Simulation summary

Crystal  Symmetry  Case  Theory  Remark  Result  experiment
ordered GaP0.25As0.5Sb0.25  P-4m2  -  PET-OMat-S (machine-learned potential)  -  K_0 58 GPa  -
Zr3S2Se4  P3m1  -  r²SCAN+rVV10  -  effective mass of electrons 0.56 m_0  -
Zr-Ti-Ag compound ZrTiAg  I4mm  -  LDA  -  ΔE_f -0.1 eV atom⁻¹  -
cubic boron arsenide  F-43m  +2% biaxial strain in the (110) plane  GFN1-xTB (tight binding)  without LO-TO splitting  top zone-centre optical mode 686 1/cm  unstrained BAs (zinc blende, F-43m): highest zone-centre phonon 698 cm⁻¹ (single crystal, 294 K, Raman spectroscopy)
ordered SnS0.4Se0.4Te0.2  R3m  -  optB88-vdW  doubtful: the gap is so narrow that the bands may be inverted  direction-averaged hole mass m_h (harmonic mean) 0.187 m_0  -
titanium(II) sulfide  P-6m2  -  AM05  doubtful: it includes the strain energy of another functional's geometry  ΔE_f -1.6 eV atom⁻¹  TiS (P63/mmc): formation enthalpy -65 kcal/mol (298 K)
Ba-Ag-Ga compound BaAgGa3  I4mm  +1.6% biaxial strain in the (001) plane  MACE-MPA-0 (machine-learned potential)  -  V/N 24 A^3/atom  -
CdSiP2  I-42d  -  r2SCAN  -  density 3.962 g/cm³; mean nearest-neighbor separation 2.332 Å; cell parameter a 5.693 Å; c-axis length 10.47 Å; average nearest-neighbor distance around Cd (CN = 4) 2.569 Å  density 4 g/cm³ (chalcopyrite), a = 5.678 Å
CaZn2O3 (calcium zinc oxide)  Immm  -  PBEsol+D3  -  theoretical E_g 1.4 eV  -
Li-Pd compound Li5Pd  P-62m  -  vdW-DF3-opt2  -  density of states within about 0.2 eV of the Fermi energy 0.340 states/eV per atom  -
AlNbO4  P21212  -  MS1  -  direction-averaged hole mass m_h (harmonic mean) 1.594 m_0  -
Ta-Ru compound Ta2Ru  I4/mmm  -  HSEsol  -  density of states within about 0.2 eV of the Fermi energy 0.584 states/eV per atom; mean carrier speed at the Fermi energy 4.899 10⁵ m/s  -
Nb-Co-Al compound Nb2CoAl8  P4/mmm  -  MACE-MPA-0 (machine-learned potential)  -  ΔE_f -0.4 eV atom⁻¹  -
Na2TiTeO6  R3  -2.4% biaxial strain in the (0001) plane, other dimensions held  HSE06  -  mean nearest-neighbor separation 1.967 Å; min. Ti–1NN distance 1.894 Å; longest Ti bond length in the first coordination shell 2.005 Å  -
ordered Mg0.25Cd0.25Zn0.5Se  Amm2  -  r²SCANh  -  theoretical E_g 2.3 eV  -
Y2ScSi6 (yttrium scandium silicide)  P6/mmm  -  LAK  doubtful  density of states within about 0.2 eV of the Fermi energy 0.543 states/eV per atom  -
ordered Ta0.5Nb1.5Ni  Fmm2  -  MACE-MPA-0 (machine-learned potential)  -  isotropic shear modulus μ (Hill approximation) 52.16 GPa; Young's modulus (Voigt–Reuss–Hill average) 144.2 GPa; highest phonon frequency at q = 0 for the cell used in the calculation 249.9 1/cm; energy of mixing ΔE_mix (reference states: Ta2Ni and Nb2Ni, both in space group I4/mcm) -3.813 meV per atom; ν (Hill average) 0.383; polycrystalline P-wave velocity 5.233 km s⁻¹  -
Zr5NbC2N4  P-6m2  -  PBEsol  -  theoretical E_g 0.0 eV  -
LiAgAl2Se4 (lithium silver aluminum selenide)  I-42m  +5.4% shear strain between [110] and [001]  DD-RSH-CAM  -  theoretical E_g 3.1 eV  -
Ti-Hf-V-In compound Ti6HfV2In3  Cmmm  -  PBEsol  -  density 7.273 g/cm³; mean nearest-neighbor separation 2.741 Å; cell parameter a 4.641 Å; lattice constant b 13.90 Å; c-axis length 6.456 Å; average of the 8 shortest interatomic distances from the V site 2.707 Å  -
MoW3  Immm  -1% biaxial strain in the (010) plane  SCAN+rVV10  -  V/N 15 A^3/atom  -
LiIBr2  R-3m  -  PBEsol  -  lowest zone-center optical phonon frequency (negative if imaginary) 49.97 1/cm  -
BiSb3S6  Cm  at 1.5 GPa  rVV10  -  theoretical minimum direct band gap 0.387 eV  -
Ba-Ca-La-Ni compound BaCa2LaNi  P4/mmm  -  CHGNet 0.3.0 (machine-learned potential)  -  highest phonon frequency at q = 0 for the cell used in the calculation 146.9 1/cm  -